Simulation summary

r²SCAN+rVV10 gives ZrTe3 [P21/m] a cell volume per atom of 29.5 Å³ per atom. In the lab, it shows a volume of 28.95 Å³/atom (293 K, diffraction).
Boltzmann equation in r²SCAN predicts that Ga4As3P [P-43m] has a lattice thermal conductivity anisotropy ratio κ_max/κ_min at 300 K (BTE, r2SCAN) of 1.00, a 300 K lattice thermal conductivity (LTC) in the lowest-κ direction from r2SCAN Boltzmann transport calculations of 38.24 W/m·K, a r2SCAN average phonon linewidth-to-frequency ratio at 300 K of 0.6 % and an average κL at 300 K (BTE, r2SCAN) of 38.24 W/m·K.